DFT results

r2SCAN+rVV10 gives ReSTe in P-6m2, hexagonal a density of states N(E) averaged over approximately EF ± 0.2 eV of 0.806 states/eV per atom. DFT-r2SCAN predicts that MoWO6 (molybdenum tungsten oxide) in P4mm, tetragonal (-1.6% [110] uniaxial strain) (remark: doubtful) has an average electron effective mass of 0.27 m_e. DFT-HSE06 predicts that Bi2GaS4Cl in C2/m, monoclinic (1.5 GPa) has a lattice constant a of 12.02 Å, a lattice parameter b of 3.804 Å, a length of lattice vector c of 9.004 Å, a ρ of 5.963 g/cm3, a nearest-neighbor distance averaged over all atoms of 2.565 Å and an avg. NN distance at the Ga site (6 neighbors) of 2.485 Å. TM gives Cs2K3AuO2Te in P-4m2 an average electron effective mass of 1.13 m_e. SevenNet-0 (machine-learned potential) predicts that Li2YbErF8 (lithium ytterbium erbium fluoride) in I-4, tetragonal has a C44 of 28.77 GPa, a polycrystalline Poisson's ratio ν (Hill average) of 0.355, a polycrystalline P-wave velocity of 4.488 km s⁻¹, a speed of sound (shear waves, polycrystal) of 2.127 km s⁻¹ and an elastic-constant Debye temperature TD of 309.8 K. HSE03 gives L10 FePt in P4/mmm (at 4 GPa) a total magnetic moment per atom of 1.80 Bohr magnetons per atom. In the lab, FePt (P4/mmm) at ambient pressure shows a net moment of 1.7 μB/atom. MACE-MPA-0 (machine-learned potential) predicts that Ti2WCr3 in P4/mmm has an arithmetic mean of the Voigt and Reuss shear moduli of 56.36 GPa, a VRH Young's modulus of 154.1 GPa, a C11 of 345.5 GPa, a C12 of 128.9 GPa, a C13 of 117.3 GPa and a C33 of 318.7 GPa. DFT-r2SCAN gives the Nb-Mo-Al compound NbMoAl6 in Cmmm, orthorhombic a density of states N(E) averaged over approximately EF ± 0.4 eV of 0.331 states/eV per atom. DFT-r2SCAN predicts that Mn2CoSi3 (manganese cobalt silicide) in Cmmm, orthorhombic (+3% [100] uniaxial strain) has a largest atomic spin magnetic moment of 2.239 μ_B and a σ (uniaxial, tension positive) of 7.364 GPa. DFT-PBEsol gives the Ti-Cr-Ga compound TiCr2Ga5 in I4/mmm, tetragonal (remark: not the ground state) a V/N of 14.1 Å³ per atom. DFT-r2SCAN predicts that cotunnite HfO2 (+1.5% (001) biaxial strain) has an average electron effective mass of 0.91 m_e. DFT-PBEsol predicts that HgIn4P4S in R3m, rhombohedral has a mh* (harmonic average over directions) of 0.111 m_e.